moganite (SiO2) / PET-OMat-S (machine-learned potential) / volume 13.7 Å³ per atom [measured: volume = 12.67 Å³/atom (298 K, diffraction)]
Zr2FeBiTe2 (P-4m2) / MACE-MPA-0 (machine-learned potential) / volume 23.0 Å³ per atom